Calculated properties

When unstrained AlSb (F-43m) is measured, the highest zone-centre phonon is 319 cm⁻¹ (infrared reststrahlen reflectivity). DFT (PBE) gives AlSb [F-43m] (on the lattice of GaSb) (remark: without LO-TO splitting) a maximum zone-center phonon frequency (no LO-TO splitting) of 306 cm-1.
DFT-LDA predicts that stannous sulfide [P4/nmm, tetragonal] (remark: without LO-TO splitting) has a maximum zone-center phonon frequency (no LO-TO splitting) of 199 cm-1.
As measured, unstrained TiO2 (rutile, P42/mnm) has a highest zone-centre phonon of 826 cm⁻¹ (Raman). DFT (PBE) predicts that rutile TiO2 [P42/mnm] (+1.5% biaxial strain in the (001) plane) (remark: without LO-TO splitting) has a maximum zone-center phonon frequency (no LO-TO splitting) of 744 cm-1.
DFT (PBE) gives Sc2InN3 [Immm] (-1.2% uniaxial strain along [100]) (remark: without LO-TO splitting) a maximum zone-center phonon frequency (no LO-TO splitting) of 542 cm-1.